Calculated properties

According to DFT-r2SCAN, Al2Ge2O7 (space group C2/c) has a mean atomic volume of 11.5 Å3/atom. Measurements on it find a volume of 11.39 Å³/atom (diffraction).
According to DFT-PBEsol, hexagonal Ti$_{2}$Nb$_{2}$C$_{3}$As (space group P6$_{3}$/mmc) has a mean atomic volume of 11.9 Å3/atom.
According to DFT-r2SCAN, tetragonal Ti$_{4}$TaGe$_{3}$ (space group I4/mcm) has a mean atomic volume of 16.1 Å3/atom.
According to r²SCAN+rVV10, triclinic Ba$_{4}$AlSe$_{5}$ (space group P$\bar{1}$) has a mean atomic volume of 34.9 Å3/atom.
At the DFT-r2SCAN level, rhombohedral YCu$_{3}$S$_{3}$ (space group R$\bar{3}$) shows a mean atomic volume of 17.5 Å3/atom.
According to DFT-r2SCAN, tetragonal Ba$_{3}$SnO$_{5}$ (space group I4/mcm) has a mean atomic volume of 18.5 Å3/atom.
According to r²SCAN+rVV10, trigonal CaSnTeO$_{6}$ (space group P$\bar{3}$1c) has a mean atomic volume of 13.2 Å3/atom.
According to DFT-r2SCAN, TiO2 (space group Cmcm) has a mean atomic volume of 11.9 Å3/atom. Measurements on TiO2 (P42/mnm) find a volume of 10.40 Å³/atom (diffraction).